Benchmark for RbB3N2H12 (P21/c)

Volume: calculated: r2SCAN 9.44 Å³/atom | expt.: 9.68 Å³/atom (298 K, diffraction)